Calculated properties

ScIrGa2 (Cmcm, No. 63), (110) surface plane, film 11.5 angstroms in thickness
functional: HSE
calculated electronic band gap: 0.00 eV

Ni3Fe (P6_3/mmc, No. 194), (0001) surface plane, film 6.0 angstroms in thickness
functional: SCAN+rVV10
net magnetic moment μ: 1.33 μB per atom

MgHf3N4 (Pm-3m, No. 221), neutral Mg vacancy (V_Mg), relative to the pure elements, supercell of 32 atoms
functional: HSE
remark: doubtful: it includes the strain energy of another functional's geometry
energy of formation: 1.62 eV

Mo2SSeTe2, substitutional Bi impurity at the Se site (Bi_Se) in a sheet, 1 out of 6
functional: GGA-PBEsol
remark: doubtful
work function Φ: 4.95 eV

Cd2Hg3Se3Te2 (Cm), Cl substituting for Se (site 3 of 3), 1 in 9
functional: SevenNet-0 (machine-learned potential)
ΔE_sub: -0.81 eV

MnFe2 (Fmmm, No. 69), (001) surface plane, film 6.0 angstroms in thickness
functional: GGA-PBEsol
density of electronic states g(E) within roughly 0.2 eV on either side of the Fermi level: 1.389 states/eV per atom
spin polarisation in the vicinity of the Fermi level: 14.17 %
maximum spin magnetic moment on a single atom: 2.127 Bohr magnetons

RuPt2 (I4/mmm), (001) surface, 17.5 Å film
functional: r²SCAN
⟨dNN⟩: 2.680 angstrom
film thickness t from the outermost nuclear positions: 15.43 angstrom
smallest interatomic separation: 2.648 angstrom

Nb5Cu (P4/mmm)
functional: HSE
remark: doubtful: it includes the strain energy of another functional's geometry
ΔHf: 0.06 eV/atom

L12 Pt3Sn
functional: DFT-LDA
remark: doubtful: it includes the strain energy of another functional's geometry
ΔHf: -0.39 eV/atom
experiment: formation enthalpy -200.8 kJ/mol (298 K, direct calorimetry)

PdNiF6 (R-3, No. 148)
functional: PBEsol+DMFT
maximum long-time d-shell magnetic moment in the paramagnetic phase: 1.886 Bohr magnetons
largest equal-time local magnetic moment of any d shell: 1.919 Bohr magnetons

BeHg5Te6 (Cm, No. 8), (010) surface plane, film 6.7 angstroms in thickness
functional: SevenNet-l3i5+D3(BJ) (machine-learned potential)
surface energy: 0.28 J m⁻²

Ca3Rh (Pnma, No. 62)
functional: GGA-PBEsol
ΔHf: -0.28 eV/atom

Ta2WMn (P4/mmm, No. 123), (110) surface plane, film 4.4 angstroms in thickness
functional: GGA-PBEsol
net magnetic moment μ: 0.34 μB per atom

AgCuHgSnTe4 (I-4), neutral Hg vacancy, 32-atom cell, from the pure elements
functional: r²SCAN
remark: doubtful
energy of formation: 1.04 eV

RhPtGe (F-43m, No. 216), neutral antisite Rh on the Ge sublattice (Rh_Ge), 24-atom supercell
functional: r2SCAN-L
density of electronic states g(E) within roughly 0.4 eV on either side of the Fermi level: 0.569 states/eV per atom

SrAg4 (I4/mmm), (100) surface, 4.3 Å film
functional: r2SCAN+SOC
surface energy: 0.74 J m⁻²

Hf2PtS4Se2 (P3m1, No. 156), neutral antisite Se on the S sublattice (Se_S) (site 1 of 4), 36-atom supercell
functional: r2SCAN+D3(BJ)
average nearest-neighbor outward relaxation at the defect site: 0.028 angstrom
largest atomic shift in the host crystal: 0.032 angstrom

La3Ru2 (R-3c), neutral Ar interstitial, 30-atom cell, La-rich
functional: GGA-PBEsol
energy of formation: 2.28 eV

SrAl2Ge2O8 (P-3, No. 147)
functional: rigid-ion Morse (force field)
remark: without LO-TO splitting
ω_max(Γ): 966 1/cm

Ba4Bi2O (P2_1/m, No. 11), neutral Bi vacancy (V_Bi) (11-fold site), relative to the pure elements, supercell of 28 atoms
functional: r²SCAN
energy of formation: 3.52 eV

La2NiPtO6 (P2_1/c, No. 14), neutral O vacancy (V_O) (site 3 of 3), relative to the pure elements, supercell of 40 atoms
functional: r2SCAN+rVV10
remark: doubtful: it includes the strain energy of another functional's geometry
energy of formation: 3.27 eV

Hf2TaMoSi2 (Pmc2_1, No. 26), (110) surface plane, film 9.7 angstroms in thickness
functional: rMS-RPBEl
work function Φ: 2.97 eV

Ti2IrCo (R-3m, No. 166), substitutional Pt impurity at the Co site (Pt_Co), 1 out of 8
functional: r²SCAN
density of electronic states g(E) within roughly 0.4 eV on either side of the Fermi level: 0.636 states/eV per atom
spin polarisation in the vicinity of the Fermi level: 1.22 %
total spin magnetic moment of the cell: 1.631 Bohr magnetons
maximum spin magnetic moment on a single atom: 1.689 Bohr magnetons

RhTeBr (C2/m, No. 12)
functional: r2SCAN+D3(BJ)-ATM
atomic volume: 25.4 Å³/atom

ordered GaTe0.25S0.75 (Cm, No. 8)
functional: PET-OMAD-S+D3(BJ) (machine-learned potential)
bulk modulus: 36 GPa

MgZn6O7 (I-4m2), Fe substituting for Zn (site 3 of 3), 8.33% Fe
functional: DD-RSH-CAM
remark: doubtful
calculated maximum bandgap in the neighbourhood of the Fermi energy: 1.971 eV

InBiTe2 (R-3m, No. 166), (11-20) surface plane, film 4.5 angstroms in thickness
functional: vdW-DF-cx
ionisation energy: 4.55 eV

Hf5AlSn2 (C2/c, No. 15), neutral Sn vacancy (V_Sn), relative to the pure elements, supercell of 32 atoms
functional: r²SCAN
energy of formation: 3.64 eV

LaNi4B (P-31m), Al substituting for B, 1 in 6
functional: GGA-PBEsol
density of electronic states g(E) within roughly 0.4 eV on either side of the Fermi level: 0.599 states/eV per atom

ordered Pt2Al1.5In1.5 (Cm, No. 8)
functional: PET-OMat-S (machine-learned potential)
aggregate shear-wave velocity VS: 2.106 km s⁻¹
Debye temperature ΘD from the average sound velocity: 266.3 K

Pd8AuSn2 (Immm, No. 71), (001) surface plane, film 6.0 angstroms in thickness
functional: HSE
calculated electronic band gap: 0.00 eV

Ta2Ge (Pnma, No. 62), substitutional Si impurity at the Ge site (Si_Ge), 1 out of 8
functional: r2SCAN+SOC
density of electronic states g(E) within roughly 0.4 eV on either side of the Fermi level: 0.317 states/eV per atom